First-principles data

GW (G0W0@r2SCAN) run on SrSn3Ti4O12 (No. 38), under an applied pressure of 8 GPa finished: computed band gap Eg = 2.4 eV
WC run on Pd2Al3 (No. 194) finished: computed band gap Eg = 0.0 eV
TM run on LiO (No. 225) finished: computed band gap Eg = 0.0 eV [observed: LiO (P63/mmc): optical gap = 3.0 eV (powder, 295 K, UV/Vis diffuse reflectance)]
WC run on Eu2Pt (No. 225) finished: computed band gap Eg = 0.0 eV
r2SCAN+SOC run on Mg4IrCu3 (No. 123) finished: computed band gap Eg = 0.0 eV
rVV10 run on ordered TiI2.5Br0.5 (No. 8) finished: computed band gap Eg = 0.0 eV
HSEsol run on Rh3ReAs4 (No. 6), (001) plane strained biaxially by -2% finished: computed band gap Eg = 0.0 eV
rev-vdW-DF2 run on Ga6Al2Se5S3 (No. 156), under an applied pressure of 3 GPa finished: computed band gap Eg = 0.8 eV
DFT (r2SCAN) run on La4NiAg2Ga (No. 166) finished: computed band gap Eg = 0.0 eV
DFT (PBEsol) run on BaSrIrMg (No. 160) finished: computed band gap Eg = 0.0 eV
hybrid DFT (HSE06) run on Fe6PtPdNi2 (No. 99), (001) plane strained biaxially by -3% finished: computed band gap Eg = 0.0 eV
r2SCAN+rVV10 run on ordered TiSe0.25Te1.75 (No. 6), keeping the Mo4SeTe7 lattice finished: computed band gap Eg = 0.0 eV
hybrid DFT (HSE06) run on RhCu4Al5 (No. 12), (010) plane strained biaxially by +4.5% finished: computed band gap Eg = 0.0 eV
hybrid DFT (HSE06) run on RbMgAgTe2 (No. 119) finished: computed band gap Eg = 2.3 eV
r2SCANh run on ordered GaAs0.4Sb0.6 (No. 119) finished: computed band gap Eg = 0.8 eV
r2SCAN+rVV10 run on SiSb4S7 (No. 164) finished: computed band gap Eg = 0.4 eV
DFT (r2SCAN) run on Y2Cu2Se (No. 187) finished: computed band gap Eg = 0.0 eV
hybrid DFT (HSE06) run on YNiCu (No. 51), (100) plane strained biaxially by +1% finished: computed band gap Eg = 0.0 eV
HSE06+D3(BJ) run on ZrS2 (No. 186) finished: computed band gap Eg = 1.5 eV [observed: ZrS2 (1T, P-3m1): band gap = 1.7 eV]
DFT (PBEsol) run on B2Al4Sb3As3 (No. 156) finished: computed band gap Eg = 0.0 eV
sX-LDA run on In3GaO (Pm-3m), on the lattice of Y3GaO finished: computed band gap Eg = 0.0 eV
DFT (r2SCAN) run on Zn4Sn3SiP8 (C2) finished: computed band gap Eg = 1.5 eV
MS2 run on CoPd (No. 51) finished: computed band gap Eg = 0.0 eV [observed: Pd0.5Co0.5 (alloy): band gap = 0 eV (metallic, no gap)]
DFT (LDA) run on CrRu3 (No. 221), +1.6% uniaxial strain parallel to [001] finished: computed band gap Eg = 0.0 eV
r2SCAN+D3(BJ) run on C4H10N4S2 (No. 2), under an applied pressure of 4 GPa (remark: doubtful: the cell isn't fully relaxed) finished: computed band gap Eg = 3.5 eV
vdW-DF2 run on LiMnIrO6 (No. 149) (remark: doubtful) finished: computed band gap Eg = 0.0 eV
r2SCAN0 run on chalcopyrite CuGaSe2 (I-42d), +1.2% shear strain between [110] and [001] finished: computed band gap Eg = 2.2 eV [observed: unstrained CuGaSe2 (chalcopyrite, I-42d): band gap = 1.65 eV (direct)]
MGGAC run on Y2Mn3FeSi4 (No. 115) finished: computed band gap Eg = 0.0 eV
hybrid DFT (HSE06) run on CsNa2As (No. 225) finished: computed band gap Eg = 1.2 eV
GW (G0W0@PBE) run on ZrMoWO8 (No. 8), under an applied pressure of 3 GPa finished: computed band gap Eg = 4.6 eV
GW (G0W0@PBE) run on antifluorite Li2Se (Fm-3m) finished: computed band gap Eg = 4.5 eV
DFT (r2SCAN) run on Co2Pt3Ni2 (No. 160) finished: computed band gap Eg = 0.0 eV